Calculated properties

Pb<sub>2</sub>SrTe<sub>3</sub> (No. 164)
functional: DFT-PBEsol
mean atomic volume: 34.5 Å^3/atom

CdF<sub>4</sub>Rb<sub>2</sub> (No. 139)
functional: DFT-PBEsol
mean atomic volume: 19.2 Å^3/atom

Cu<sub>4</sub>Ga<sub>2</sub>NiPt<sub>5</sub> (No. 12), 4 GPa
functional: DFT-HSE06
mean atomic volume: 13.2 Å^3/atom

Si<sub>2</sub>Ta<sub>3</sub>Ti (No. 42), biaxially strained by +0.5% in the (001) plane
functional: HSEsol
mean atomic volume: 15.6 Å^3/atom

BeMgTe<sub>4</sub>Zn<sub>2</sub> (No. 160), biaxially strained by -2.4% in the (10-10) plane
functional: r²SCAN+D4
mean atomic volume: 27.2 Å^3/atom

HRbS (No. 11)
functional: DFT-PBEsol
mean atomic volume: 25.5 Å^3/atom

BaBe<sub>2</sub>P<sub>2</sub> (No. 139)
functional: mBEEF
mean atomic volume: 18.0 Å^3/atom

KN<sub>3</sub> (No. 166)
functional: DFT-PBEsol
mean atomic volume: 20.0 Å^3/atom
expt.: KN3 (I4/mcm): volume = 16.62 Å³/atom (diffraction)

ScBiO2I2 (P4mm)
functional: HSE06+D3(BJ)
mean atomic volume: 21.5 Å^3/atom

PtRh2Zn (Cmmm)
functional: DFT-PBEsol
mean atomic volume: 13.8 Å^3/atom

ordered Pd<sub>2</sub>Ge<sub>0.5</sub>Si<sub>0.5</sub> (No. 123)
functional: DFT (LDA)
mean atomic volume: 15.3 Å^3/atom

Al<sub>3</sub>AsInN<sub>3</sub> (No. 156)
functional: BEEF-vdW
mean atomic volume: 14.7 Å^3/atom

ordered Na<sub>3</sub>GaAs<sub>1.5</sub>P<sub>0.5</sub> (No. 8)
functional: r²SCAN+D4
mean atomic volume: 23.5 Å^3/atom

AlAs<sub>3</sub>PSb<sub>3</sub> (No. 160)
functional: DFT-r2SCAN
remark: doubtful: it relaxed to a cell whose proportions differ from the given one's by over 8%
mean atomic volume: 33.0 Å^3/atom

HfPt<sub>3</sub>Sn<sub>3</sub>Zr<sub>2</sub> (No. 38)
functional: DFT-PBEsol
mean atomic volume: 19.4 Å^3/atom

LiCuGa2Se3S (P1)
functional: r²SCAN+rVV10
mean atomic volume: 21.3 Å^3/atom